First-principles data

β-Fe2PO5 [I41/amd], uniaxial strain ∥ [110]: +1% | PET-OMat-S (machine-learned potential) | volume: 12 Å^3/atom [experiment: unstrained Fe2PO5 (I41/amd): volume = 11.13 Å³/atom (17 K, diffraction)]
cubic potassium hexabromorhenate [Fm-3m], ε_biax = -1% in the (111) plane | MACE-MPA-0 (machine-learned potential) (remark: not the ground state) | E_strain: 0.438 meV atom⁻¹ | half-trace of the in-plane stress tensor (compression negative): -0.212 GPa
monoclinic wolframite scandium niobate, ε_biax = +2% in the (001) plane | PET-OMAD-S (machine-learned potential) | volume: 12 Å^3/atom
trigonal intermetallic Fe5Co [P-3m1] | DFT (PBE) | length of lattice vector a: 2.487 Å | c-axis length: 12.27 Å | crystal density: 8.541 g/cm³ | mean NN distance: 2.467 Å | shortest Fe–neighbor distance in the first coordination shell: 2.447 Å | distance from iron to the furthest atom in its first coordination sphere: 2.548 Å
rock-salt PbSe [Fm-3m] | GW (G₀W₀@PBE) | calculated E_gap: 0.8 eV [experiment: band gap = 0.27 eV (cubic, 300 K)]
orthorhombic intermetallic Y3Rh2CoGa8 [Immm] | DFT (PBE) | volume: 18 Å^3/atom
monoclinic KInP2S7 [C2], ε_biax = +1.5% in the (010) plane | r2SCAN meta-GGA | harmonic mean of the directional hole effective masses: 1.402 m₀ | E_strain: 1.459 meV atom⁻¹ | half-trace of the in-plane stress tensor (compression negative): 0.651 GPa
SnS2, sheet, on the lattice of WS2 | rev-vdW-DF2 | E_vac − E_F: 5.7 eV
Co2HfGa2 [I4/mmm], +1% uniaxial strain along [001] | DFT (PBEsol) | length of lattice vector a: 3.817 Å | c-axis length: 9.736 Å | crystal density: 10.20 g/cm³ | mean NN distance: 2.415 Å | shortest Hf–neighbor distance in the first coordination shell: 2.947 Å | distance from hafnium to the furthest atom in its first coordination sphere: 3.093 Å
HfZr2MoSi4 [Pmmm] | DFT (PBEsol) | volume: 16 Å^3/atom
monoclinic intermetallic CaZrAl8 [C2/m], lattice parameters set to BaZrAl8 values | r2SCAN meta-GGA | mean NN distance: 2.704 Å | average nearest-neighbor distance at the 20-coordinate Ca site: 3.617 Å
orthorhombic molybdenum rhenium sulfide Mo3ReS8 [Imm2] | rev-vdW-DF2 | average DOS within approximately ±0.4 eV of the Fermi level: 0.260 states/eV per atom
GeSi5N8 [Pm], +1.5% uniaxial strain along [010] | PET-MAD-S 1.6 (machine-learned potential) | minimum optical phonon frequency ω_min at the Γ point (imaginary modes negative): 153.3 cm^-1
GaAlPSb [R3m], -0.75% biaxial strain in the (0001) plane | DFT-LDA (remark: doubtful) | average DOS within approximately ±0.2 eV of the Fermi level: 0.035 states/eV per atom
GeBiSbSe4, atomically thin sheet | DFT (PBE) | calculated E_gap: 0.8 eV
tetragonal hafnium zirconium titanium nitride Hf2Zr2TiN5 [I4mm], [001], [110] shear strain component = +3.6% | DFT-LDA | mean NN distance: 2.176 Å | shortest Zr–neighbor distance in the first coordination shell: 2.163 Å | distance from zirconium to the furthest atom in its first coordination sphere: 2.307 Å